Calculated properties

PBE+D3(BJ) gives Sb2Se2Te [R3m] (+2% biaxial strain in the (0001) plane) a cell length a of 4.190 angstrom, a lattice parameter c of 27.97 angstrom, a ρ of 6.199 g cm⁻³, a mean nearest-neighbour (NN) spacing of 2.927 angstrom, a smallest first-neighbour distance of selenium of 2.844 angstrom and a first-shell Se bond distance (max.) of 3.024 angstrom. Measurements on unstrained Sb2Se2Te (R3m) find a = 4.112, c = 29.495 Å (diffraction).

PBE+U gives Cr2MnSbO6 [No. 146] a cell length a of 5.297 angstrom and a lattice parameter c of 14.33 angstrom.

GGA-PBEsol predicts that Mo4MnFeB4 [No. 83] (under biaxial strain of +2% in the (001) plane) has a cell length a of 5.838 angstrom, a lattice parameter c of 3.089 angstrom, a ρ of 8.484 g cm⁻³, a mean nearest-neighbour (NN) spacing of 2.143 angstrom, a smallest first-neighbour distance of iron of 2.360 angstrom and a first-shell Fe bond distance (max.) of 2.360 angstrom.

GGA-PBE gives AgCuAl [No. 44] (+3% uniaxial strain parallel to [001]) a cell length a of 3.122 angstrom, a b lattice parameter of 3.122 angstrom, a lattice parameter c of 9.150 angstrom, a ρ of 7.387 g cm⁻³, a mean nearest-neighbour (NN) spacing of 2.619 angstrom and a smallest first-neighbour distance of copper of 2.554 angstrom.

GGA-PBE predicts that body-centered tetragonal zinc(II) oxide has a cell length a of 5.623 angstrom, a lattice parameter c of 3.287 angstrom, a ρ of 5.201 g cm⁻³ and a mean nearest-neighbour (NN) spacing of 1.971 angstrom. When ZnO (hexagonal, P63mc) is measured, the density is 5.66 g/cm³.

GGA-PBEsol predicts that ordered In1.5Ga0.5O3 [No. 155] has a cell length a of 5.392 angstrom, a lattice parameter c of 28.54 angstrom, a ρ of 7.074 g cm⁻³, a mean nearest-neighbour (NN) spacing of 2.053 angstrom, a smallest first-neighbour distance of indium of 2.101 angstrom and a first-shell In bond distance (max.) of 2.296 angstrom.

rev-vdW-DF2 predicts that Sn5O6 [P21/c] has a cell length a of 13.73 angstrom, a b lattice parameter of 4.914 angstrom, a lattice parameter c of 5.845 angstrom, a ρ of 5.810 g cm⁻³, a mean nearest-neighbour (NN) spacing of 2.093 angstrom and a lattice angle β of the conventional cell of 91.90 deg.

GGA-PBEsol gives ordered Ga0.5Al0.5P [No. 156] (under an applied pressure of 2 GPa) a cell length a of 3.816 angstrom, a lattice parameter c of 6.284 angstrom, a ρ of 3.325 g cm⁻³, a mean nearest-neighbour (NN) spacing of 2.341 angstrom, a smallest first-neighbour distance of phosphorus of 2.340 angstrom and a first-shell P bond distance (max.) of 2.356 angstrom.

GGA-PBEsol gives MoAg [No. 11] a cell length a of 2.696 angstrom, a b lattice parameter of 4.094 angstrom, a lattice parameter c of 5.812 angstrom, a ρ of 10.58 g cm⁻³, a mean nearest-neighbour (NN) spacing of 2.631 angstrom and a lattice angle β of the conventional cell of 94.60 deg.

PBE+D3(BJ) gives AlB3N4 [No. 25] (under an applied pressure of 4.5 GPa) a cell length a of 2.628 angstrom, a b lattice parameter of 5.855 angstrom, a lattice parameter c of 4.690 angstrom, a ρ of 2.656 g cm⁻³, a mean nearest-neighbour (NN) spacing of 1.494 angstrom and a smallest first-neighbour distance of nitrogen of 1.362 angstrom.

GGA-PBEsol gives Ba2RuSnO6 [No. 123] (under biaxial strain of +1% in the (001) plane) a cell length a of 4.052 angstrom, a lattice parameter c of 8.183 angstrom, a ρ of 7.298 g cm⁻³, a mean nearest-neighbour (NN) spacing of 2.182 angstrom, a smallest first-neighbour distance of tin of 2.026 angstrom and a first-shell Sn bond distance (max.) of 2.084 angstrom.

LDA gives ordered In0.5Sc0.5N [No. 156] (P3m1-ordered, unlike-pair fraction 50%) a cell length a of 3.505 angstrom, a lattice parameter c of 10.78 angstrom, a ρ of 5.438 g cm⁻³ and a mean nearest-neighbour (NN) spacing of 2.090 angstrom.

GGA-PBE gives ordered PbSn2S1.5Se1.5 [No. 6] (-0.5% uniaxial strain parallel to [001]) a cell length a of 7.363 angstrom, a b lattice parameter of 4.244 angstrom, a lattice parameter c of 10.46 angstrom, a ρ of 6.213 g cm⁻³, a mean nearest-neighbour (NN) spacing of 2.886 angstrom and a smallest first-neighbour distance of sulfur of 2.816 angstrom.

PBE+D3(BJ) gives BiSbTe3 [R3m] (at 3 GPa) a cell length a of 4.248 angstrom, a lattice parameter c of 29.26 angstrom, a ρ of 7.772 g cm⁻³, a mean nearest-neighbour (NN) spacing of 3.026 angstrom, a smallest first-neighbour distance of bismuth of 3.034 angstrom and a first-shell Bi bond distance (max.) of 3.177 angstrom.

r²SCAN predicts that Y2PF3 [No. 65] (under an applied pressure of 6 GPa) has a cell length a of 7.830 angstrom, a b lattice parameter of 8.457 angstrom, a lattice parameter c of 3.984 angstrom, a ρ of 3.346 g cm⁻³, a mean nearest-neighbour (NN) spacing of 2.217 angstrom and a smallest first-neighbour distance of fluorine of 2.123 angstrom.

GGA-PBEsol gives AgInO [No. 123] (under an applied pressure of 2.5 GPa) (remark: doubtful) a cell length a of 3.319 angstrom, a lattice parameter c of 4.472 angstrom and an average distance from the In site to its 4 nearest neighbors of 2.347 angstrom.

PBE+U predicts that EuPtGa [Pnma] has a cell length a of 7.352 angstrom, a b lattice parameter of 4.533 angstrom and a lattice parameter c of 7.863 angstrom.

GGA-PBE gives PbAs2S4 [No. 62] a cell length a of 9.492 angstrom, a b lattice parameter of 3.757 angstrom, a lattice parameter c of 18.57 angstrom, a ρ of 4.866 g cm⁻³, a mean nearest-neighbour (NN) spacing of 2.421 angstrom and a smallest first-neighbour distance of arsenic of 2.277 angstrom. Experiment gives it a = 7.89, b = 4.19, c = 19.62 Å (diffraction, on the paper's own axes). Experiment gives PbAs2S4 (sartorite, P21/c) a density of 5.1 g/cm³ (directly measured, natural mineral).

PBE+D3(BJ) gives Pt3Se4S2 [No. 146] a cell length a of 6.421 angstrom, a lattice parameter c of 14.34 angstrom, a ρ of 9.394 g cm⁻³, a mean nearest-neighbour (NN) spacing of 2.464 angstrom, a smallest first-neighbour distance of platinum of 2.427 angstrom and a first-shell Pt bond distance (max.) of 2.526 angstrom.

GGA-PBEsol predicts that Sn2Si3Ge5 [I-4m2] (-2.4% uniaxial strain along [110]) has a cell length a of 4.037 angstrom, a lattice parameter c of 29.05 angstrom, a ρ of 4.805 g cm⁻³, a mean nearest-neighbour (NN) spacing of 2.454 angstrom, a smallest first-neighbour distance of tin of 2.591 angstrom and a first-shell Sn bond distance (max.) of 2.591 angstrom.

GGA-PBEsol gives GeSi3O8 [C2] (-1.6% uniaxial strain along [100]) a cell length a of 6.965 angstrom, a b lattice parameter of 7.086 angstrom, a lattice parameter c of 6.970 angstrom, a ρ of 2.750 g cm⁻³, a mean nearest-neighbour (NN) spacing of 1.645 angstrom and a smallest first-neighbour distance of oxygen of 1.630 angstrom.

PBE+D3(BJ) gives ordered In0.25Ga0.75Se [No. 156] (-0.75% uniaxial strain parallel to [11-20]) a cell length a of 3.835 angstrom, a lattice parameter c of 16.09 angstrom, a ρ of 5.209 g cm⁻³, a mean nearest-neighbour (NN) spacing of 2.514 angstrom, a smallest first-neighbour distance of selenium of 2.493 angstrom and a first-shell Se bond distance (max.) of 2.615 angstrom.

r²SCAN predicts that ordered In0.25Ga0.5Al0.25Sb [No. 160] (+1.5% uniaxial strain parallel to [0001]) has a cell length a of 4.407 angstrom, a lattice parameter c of 44.00 angstrom, a ρ of 5.173 g cm⁻³, a mean nearest-neighbour (NN) spacing of 2.695 angstrom, a smallest first-neighbour distance of gallium of 2.672 angstrom and a first-shell Ga bond distance (max.) of 2.695 angstrom.

GGA-PBE predicts that Au5Sn [R32] (-1% uniaxial strain along [11-20]) has a cell length a of 5.205 angstrom, a lattice parameter c of 14.60 angstrom, a ρ of 16.19 g cm⁻³, a mean nearest-neighbour (NN) spacing of 2.937 angstrom, a smallest first-neighbour distance of tin of 2.972 angstrom and a first-shell Sn bond distance (max.) of 3.018 angstrom. Measurements on unstrained Au5Sn (ζ', R32) find a density of 16.3 g/cm³. Measurements on unstrained Au5Sn (R32) find a = 5.092, c = 14.333 Å (diffraction).

PBE+D3(BJ) predicts that Na2La2SbCl5 [No. 139] (under an applied pressure of 8 GPa) has a cell length a of 5.690 angstrom, a lattice parameter c of 16.44 angstrom, a ρ of 3.885 g cm⁻³, a mean nearest-neighbour (NN) spacing of 2.755 angstrom, a smallest first-neighbour distance of sodium of 2.937 angstrom and a first-shell Na bond distance (max.) of 3.394 angstrom.

GGA-PBE gives Sn2CSi [No. 160] (under biaxial strain of -0.5% in the (0001) plane) a cell length a of 3.901 angstrom, a lattice parameter c of 19.75 angstrom, a ρ of 5.311 g cm⁻³, a mean nearest-neighbour (NN) spacing of 2.168 angstrom, a smallest first-neighbour distance of silicon of 1.897 angstrom and a first-shell Si bond distance (max.) of 1.897 angstrom.

GGA-PBE predicts that KAu3S2 [No. 12] (under biaxial strain of -2.25% in the (001) plane) has a cell length a of 18.84 angstrom, a b lattice parameter of 4.352 angstrom, a lattice parameter c of 8.865 angstrom, a ρ of 7.050 g cm⁻³, a mean nearest-neighbour (NN) spacing of 2.480 angstrom and a smallest first-neighbour distance of potassium of 3.245 angstrom.

r²SCAN gives GeC [P3m1] a cell length a of 3.226 angstrom, a lattice parameter c of 13.21 angstrom, a ρ of 5.902 g cm⁻³, a mean nearest-neighbour (NN) spacing of 1.976 angstrom and a closest interatomic contact involving germanium of 1.976 angstrom.

GGA-PBE predicts that HfWC2 [No. 166] has a cell length a of 3.174 angstrom, a lattice parameter c of 15.61 angstrom, a ρ of 14.14 g cm⁻³ and a mean nearest-neighbour (NN) spacing of 2.229 angstrom.

GGA-PBEsol predicts that ordered In0.5Al0.5N [No. 156] has a cell length a of 3.318 angstrom, a lattice parameter c of 16.25 angstrom, a ρ of 5.459 g cm⁻³, a mean nearest-neighbour (NN) spacing of 1.978 angstrom, a smallest first-neighbour distance of aluminum of 1.874 angstrom and a first-shell Al bond distance (max.) of 1.989 angstrom.

GGA-PBEsol gives hexagonal lanthanum(III) chloride [No. 176] (under biaxial strain of -2.4% in the (0001) plane) a cell length a of 7.249 angstrom, a lattice parameter c of 4.402 angstrom, a ρ of 4.066 g cm⁻³, a mean nearest-neighbour (NN) spacing of 2.874 angstrom, a smallest first-neighbour distance of chlorine of 2.874 angstrom and a first-shell Cl bond distance (max.) of 2.930 angstrom. Experiment gives unstrained LaCl3 (P63/m) a = 7.478, c = 4.375 Å and a density of 3842 kg/m³ (298 K).

GGA-PBEsol predicts that BaCrSb2 [No. 139] has a cell length a of 4.321 angstrom, a lattice parameter c of 24.64 angstrom, a ρ of 6.248 g cm⁻³, a mean nearest-neighbour (NN) spacing of 2.986 angstrom, a smallest first-neighbour distance of antimony of 2.698 angstrom and a first-shell Sb bond distance (max.) of 3.056 angstrom.